PBEsol run on Ga2SbP in P-4m2 finished: shear modulus (Hill average) = 38.40 GPa, Young's modulus (Hill average) = 96.13 GPa, highest zone-centre vibration of the computed cell = 321.6 cm⁻¹, energy of mixing from GaSb and GaP in the F-43m structure = 72.14 meV/atom, Poisson's ratio (Hill average) = 0.252, longitudinal speed of sound in a polycrystal = 4.792 km/s
SevenNet-l3i5+D3(BJ) (machine-learned potential) run on c-boron phosphide, +1% uniaxial strain along [111] finished: volume = 11.4 Å³/atom; vs experimental value: unstrained BP (F-43m): volume 11.68 Å³/atom (diffraction)
optB88-vdW run on LuRu2Si2 (lutetium ruthenium silicide) in I4/mmm finished: formation energy = -0.80 eV/atom
PET-OMat-S (machine-learned potential) run on zinc-blende cadmium selenide finished: energy relative to the wurtzite structure = -0.14 meV/atom
PET-OMAD-S (machine-learned potential) run on B3 aluminium phosphide, +2% uniaxial strain along [001] finished: energy relative to the unstrained cell = 2.073 meV/atom, uniaxial stress, positive in tension = 1.642 GPa
r²SCAN run on L12 ScAl3 in Pm-3m finished: density of states within about 0.2 eV of the Fermi level = 0.301 states/eV per atom, mean Fermi velocity = 7.839 10⁵ m/s, Drude plasma energy (mean over directions) = 5.912 eV, resistivity times mean free path, ρλ (mean over directions) = 13.27 10⁻¹⁶ Ω m²
WC run on 3C-silicon carbide, -1% uniaxial strain along [110] finished: mean electron effective mass = 0.29 m_e; vs experimental value: unstrained SiC (3C, F-43m): electron mass 0.32 m_e (conductivity)
PBEsol run on Zn3CdTe4 (zinc cadmium telluride) in P-43m finished: density = 5.776 g/cm³, mean distance to the nearest neighbour = 2.658 Å, lattice constant a = 6.175 Å, mean distance from Cd to its 4 nearest neighbours = 2.777 Å, mean distance from Zn to its 4 nearest neighbours = 2.641 Å
GLLB-SC run on zinc-blende ZnS in F-43m, at 9 GPa finished: mean electron effective mass = 0.22 m_e; vs experimental value: ZnS (F-43m) at ambient pressure: electron mass 0.2 m_e (infrared cyclotron resonance in pulsed fields)
HSE06@PBE run on sodium telluride in Fm-3m finished: calculated band gap = 2.82 eV
PBE+D3(BJ) run on GaBP2 in R3m finished: bulk modulus = 109 GPa
r²SCAN run on Zr4CN3 in Pm-3m finished: density of states within about 0.2 eV of the Fermi level = 0.286 states/eV per atom
HSE06@PBE run on w-boron nitride, +1.6% biaxial strain in the (11-20) plane finished: calculated band gap = 6.52 eV; vs experimental value: unstrained BN (phase not stated): band gap 6.0 eV
PBEsol run on gamma-VH2 in Fm-3m finished: electron-phonon coupling constant λ = 0.308, electrons' mean free path at 300 K = 6.001 nm
PBEsol run on dolomite CaMgC2O6 in R-3, -2% biaxial strain in the (0001) plane finished: strain normal to the (0001) plane = 2.324 %
PET-OMat-S (machine-learned potential) run on AsB3N4 in P-43m (remark: without LO-TO splitting) finished: highest zone-center phonon frequency = 805 cm-1
optB86b-vdW run on zinc telluride in R3m finished: formation energy = -0.41 eV/atom; vs experimental value: ZnTe (F-43m): formation enthalpy -30 kcal/mol, or -0.65 eV/atom (298 K)
r²SCAN run on WNb2CN2 in P-6m2 finished: volume = 10.8 Å³/atom
PBE run on Zr2TiC3 in P-3m1 finished: volume = 12.1 Å³/atom
SevenNet-0 (machine-learned potential) run on Ni-Cu-Sn compound NiCuSn2 in P-3m1 finished: volume = 18.3 Å³/atom
PBEsol run on MoSiC2 in P-4m2 finished: volume = 11.6 Å³/atom
SevenNet-l3i5 (machine-learned potential) run on Pt2Si in I4/mmm, at 3 GPa (remark: doubtful: this method may have relaxed the cell to another structure than the given one) finished: volume = 15.6 Å³/atom; vs experimental value: Pt2Si (I4/mmm) at ambient pressure: volume 15.49 Å³/atom (diffraction)
PBE run on CuIr in P4/mmm finished: density of states within about 0.4 eV of the Fermi level = 1.398 states/eV per atom, energy of mixing from Ir and Cu in the Fm-3m structure = 271.8 meV/atom
PBE run on Ir-Cu-Al compound IrCuAl2 in P4/mmm finished: density of states within about 0.2 eV of the Fermi level = 0.266 states/eV per atom, mean Fermi velocity = 7.027 10⁵ m/s